- MgCd4Se2Te3 (space group R3m): PET-OMat-S (machine-learned potential) lowest ω_opt(Γ) (< 0 if imaginary) 21.71 1/cm
- tetragonal K2TlTaSe4 (space group I-42m), at the lattice parameters of Rb2TlTaSe4: r²SCAN lowest ω_opt(Γ) (< 0 if imaginary) 32.61 1/cm, average ε_∞ 4.546, direction-averaged n(0) 2.132, birefringence n_∥ − n_⊥ relative to the optic axis 0.348
- HgPb3STe3 (space group R3m): OFR2 hole conductivity effective mass (directional harmonic mean) 0.260 m0
- Ni4ZnAs3 (space group P-6m2): PBEsol DOS within ~0.2 eV of E_F 0.597 states/eV per atom, G_VRH 47.56 GPa, VRH Young's modulus 129.1 GPa, elastic stiffness coefficient c11 195.0 GPa, elastic stiffness coefficient c12 139.7 GPa, elastic stiffness coefficient c13 116.4 GPa
- rhombohedral NaH3N3C3O3Cl (space group R3m), biaxial ε_∥ = -2.25%, (0001) plane: r²SCAN strain perpendicular to the (0001) plane 2.502 %
- cubic SnSTe (space group F-43m): PET-OMat-S (machine-learned potential) cell volume per atom 29.5 A^3/atom
- InGaAl4N2As4 (space group Cm): BEEF-vdW DOS within ~0.4 eV of E_F 0.082 states/eV per atom
- CTiV (space group P3m1), 3 + 3 superlattice: PET-MAD-S 1.6 (machine-learned potential) E_f -0.67 eV atom⁻¹
- tetragonal Mo3NbN4 (space group I4/mmm): mBEEF DOS within ~0.2 eV of E_F 0.684 states/eV per atom
- trigonal Rh3Zn2Sb (space group P-3m1), +3% [11-20] uniaxial strain: PBEsol cell volume per atom 14.5 A^3/atom
- monoclinic NaS2F2 (space group C2/m): HSE06 lowest ω_opt(Γ) (< 0 if imaginary) -159.2 1/cm
- hexagonal RbVI3 (space group P63/mmc): r²SCAN (remark: not the ground state) cell volume per atom 39.3 A^3/atom [experimental value: RbVI3 (P63cm): volume 37.76 Å³/atom (diffraction)]
- tetragonal MgHg4STe4 (space group I-4m2), biaxial ε_∥ = +1.5%, (001) plane: MACE-MPA-0 (machine-learned potential) cell volume per atom 34.8 A^3/atom
- trigonal BaLaAu2Zn2 (space group P-3m1): PET-OMAD-S (machine-learned potential) (remark: without LO-TO splitting) highest optical phonon frequency at Γ 146 1/cm
- trigonal Ge5Sn (space group P-3m1): r²SCAN (remark: metallic, and in good metals electrons carry most of the heat; the lattice part leaves out scattering by electrons, so may be too high) lowest ω_opt(Γ) (< 0 if imaginary) 36.14 1/cm, average κ_L at 300 K 25.32 W/(m K), in-plane (⊥ c) lattice thermal conductivity at 300 K 29.76 W/(m K), κ_l,avg (300 K, no isotope scattering) 27.99 W/(m K)
- rhombohedral Ba2NiLi (space group R3m): PET-OMat-S (machine-learned potential) (remark: without LO-TO splitting) highest optical phonon frequency at Γ 321 1/cm
- monoclinic Al4Si3GeP4 (space group Cm): PBEsol E_f -0.32 eV atom⁻¹
- orthorhombic V2MoCr (space group Immm): HSE03 DOS within ~0.4 eV of E_F 0.791 states/eV per atom
- rhombohedral Cd2HgMg2S5 (space group R3m): GAM E_f -0.63 eV atom⁻¹
- monoclinic Ag2PbI4 (space group C2/m): PBEsol G_VRH 4.13 GPa, VRH Young's modulus 11.29 GPa, Poisson's ratio ν_H in the Hill approximation 0.367, longitudinal sound speed in the polycrystalline material 1.809 km/s, transverse acoustic velocity v_T in polycrystalline form 0.830 km/s
- orthorhombic ordered Ta0.75Nb0.25W (space group Cmmm): r²SCAN DOS within ~0.2 eV of E_F 0.766 states/eV per atom
- rhombohedral Mo2N (space group R-3m): SOGGA cell volume per atom 11.7 A^3/atom [experimental value: Mo2N (I41/amd): volume 11.76 Å³/atom (diffraction)]
- hexagonal Zr3AgAl3Si2 (space group P-62m): PET-OMat-S (machine-learned potential) E_f -0.53 eV atom⁻¹
- tetragonal Ta2Ru (space group P4/mmm): r²SCAN bulk resistivity × MFP, c direction 25.34 10⁻¹⁶ Ω m²
- triclinic MgBi4O8 (space group P-1), biaxial ε_∥ = -2%, (001) plane: evGW0@r2SCAN calculated minimum direct band gap 2.469 eV
- tetragonal CuAuSn (space group I4mm): PBEsol B_0 111 GPa
- monoclinic AgInSn (space group P2/m): PBEsol calculated VBM–CBM gap 0.00 eV
- trigonal Be2CdZnTe4 (space group P3m1): DD-r2SCANH+SOC calculated minimum direct band gap 2.337 eV
- AgGaSe2 (space group P-4m2), +0.8% uniaxial strain along [110]: HSE06 calculated minimum direct band gap 0.921 eV [experimental value: unstrained AgGaSe2 (I-42d): band gap 1.8 eV (powder, optical band gap)]
- orthorhombic V2Fe (space group Fddd): TM DOS within ~0.2 eV of E_F 0.848 states/eV per atom
- orthorhombic In2SSe2 (space group Imm2): PBEsol electron band mass 0.11 m0
- monoclinic HfZrTiS6 (space group Cm): rVV10 E_f -1.60 eV atom⁻¹